When rhombohedral Al1 B1 Sb2 in R3m is calculated with PBEsol, the volume is 23.4 A^3/atom.

We ran PBE on orthorhombic lead monoxide in Pmn21 (using the SnO cell parameters) and found that its effective mass of electrons is 0.27 m0.

We ran PET-OMAD-S (machine-learned potential) on wurtzite boron phosphide in P63mc and found that its E − EZB is 14.22 meV/atom.

When tetragonal Ag1 La1 Pb5 in P4/mmm (ε_biax = -0.75% in the (001) plane) is calculated with r2SCAN, the DOS within ~0.2 eV of EF is 0.429 states/eV per atom.

When orthorhombic Ge4 Ni3 Pt1 in Cmmm (at a pressure of 4 GPa) is calculated with PBEsol, the maximum distance from Pt to its first-shell neighbors is 3.051 Å and the relative change in volume ΔV/V0 is -2.400 %.

We ran PET-OMat-S (machine-learned potential) on CaMg2Bi2 in P-3m1 (remark: without LO-TO splitting) and found that its highest-frequency Γ mode without LO–TO splitting is 224 cm-1.

When tetragonal In4 N5 Y1 in I4/m is calculated with PET-OMAD-S (machine-learned potential), the bulk modulus B0 is 159 GPa.

When orthorhombic Al3 In1 Pd2 in Fmm2 (ε_biax = -2% in the (100) plane) is calculated with PBEsol, the volume is 16.7 A^3/atom.

We ran LAK on cubic Ba4 S1 Se3 in Pm-3m and found that its VRH shear modulus G is 23.87 GPa, its E_Hill is 59.89 GPa, its C11 is 90.06 GPa, its C12 is 15.90 GPa and its C44 is 17.65 GPa.

We ran PBEsol on orthorhombic La2 Pd1 Si6 in Amm2 and found that its volume is 19.9 A^3/atom.

When SnZrO3 in Pm-3m is calculated with PBE, the C44 is 60.22 GPa, the Poisson's ratio νH in the Hill approximation is 0.293, the longitudinal acoustic velocity (polycrystalline average) is 6.632 km/s, the transverse acoustic velocity vT in polycrystalline form is 3.586 km/s and the θD^el is 486.7 K.

When hexagonal Ca1 Cu5 in P6/mmm is calculated with PBEsol, the DOS within ~0.2 eV of EF is 0.407 states/eV per atom and the Tm is 1266 K. Experiment gives it a melting point of 1223 K.

We ran MACE-MPA-0 (machine-learned potential) on trigonal Ba3 Nb1 S9 Sr1 Ta1 in P3m1 and found that its wavenumber of the lowest-lying optical phonon at the Brillouin zone centre (negative if imaginary) is -87.21 cm-1.

When cubic mercuric telluride in F-43m (at a pressure of 2 GPa) is calculated with PBE+D3 (remark: without LO-TO splitting), the highest-frequency Γ mode without LO–TO splitting is 122 cm-1. Experiment gives HgTe (zinc blende, F-43m) a highest zone-centre phonon of 116 cm⁻¹ (film, 1.5 K, resonant Raman scattering).

We ran PW91 on gamma-Nb4N3 and found that its DOS within ~0.2 eV of EF is 0.397 states/eV per atom.

When theta-Ni2Si in P63/mmc is calculated with PBEsol, the volume is 10.6 A^3/atom. In experiments on it, the volume is 10.22 Å³/atom (diffraction).